DFT results

[GGA-PBEsol] lithium hexafluoroplatinate(IV) (P4_2/mnm), ε_biax = +3% in the (001) plane, all other strains zero: energy relative to the unstrained structure = 4.760 meV per atom, avg. in-plane stress (+ = tension) = 3.069 GPa
[GGA-PBE] vacancy-ordered double perovskite rubidium hexabromoplatinate: frequency of the lowest Γ-point optical mode (negative values denote imaginary frequencies) = 15.27 1/cm, optical anisotropy Δn (n_e − n_o) = 0.000
[GGA-PBEsol] Li2ZnO4 (I41/amd): frequency of the lowest Γ-point optical mode (negative values denote imaginary frequencies) = -87.28 1/cm
[r2SCAN meta-GGA] cupric chloride, ultrathin sheet, uniaxially strained in-plane by +1.5%, normal to a shortest lattice vector (remark: doubtful): electron affinity (EA) = 6.28 eV
[optB88-vdW] TiNbAlC (P-3m1): V/N = 14.4 Å³/atom
[rigid-ion Morse (force field)] Fe2O3 (R-3c), -3% biaxial strain in the (0001) plane: V/N = 9.2 Å³/atom [expt.: unstrained Fe2O3 (C2/c): volume 10.07 Å³/atom (293 K, diffraction)]
[GGA-PBEsol] Hf2GeO6 (P-3m1): orientationally averaged effective hole mass (harmonic average) = 0.952 m0
[GGA-PBE] TaWMo (Fmm2), -3% (001) biaxial strain: DOS near E_F (about ±0.2 eV) = 0.472 states/eV per atom, Fermi-surface average of v_F = 7.990 10⁵ m/s, energy relative to the unstrained structure = 41.39 meV per atom, avg. in-plane stress (+ = tension) = -13.69 GPa
[r2SCAN meta-GGA] Ge7C3 (Imm2) (remark: doubtful): DOS near E_F (about ±0.2 eV) = 0.041 states/eV per atom
[DFT-LDA] InAl3O6 (Cm): orientationally averaged effective hole mass (harmonic average) = 2.183 m0
[PBE+U] Eu5CuSb3 (P6_3/mcm): ΔH_f = -0.85 eV atom⁻¹
[PW91] SrPbHf2O6 (Amm2): CBM effective mass = 0.77 m0
[optB88-vdW] ordered PtS0.75Se1.25 (P3m1), 38% unlike-species pairs, P3m1 ordering (remark: doubtful: it includes the strain energy of another functional's geometry): configurational energy relative to the ordered P3m1 structure containing 25% unlike pairs = 1.014 meV per atom
[GGA-PBE] ordered Ta0.5Nb0.5N (P-6m2), +1% (11-20) biaxial strain: DOS near E_F (about ±0.2 eV) = 0.194 states/eV per atom, Fermi-surface average of v_F = 4.093 10⁵ m/s, energy relative to the unstrained structure = 4.292 meV per atom, avg. in-plane stress (+ = tension) = 6.385 GPa
[PW91] YGa2N3 (P-3m1): CBM effective mass = 0.29 m0
[PBE+D3(BJ)] ordered GaSe0.25S0.75 (P3m1), +1.2% (0001) biaxial strain: strain component in the direction normal to (0001) = -0.659 %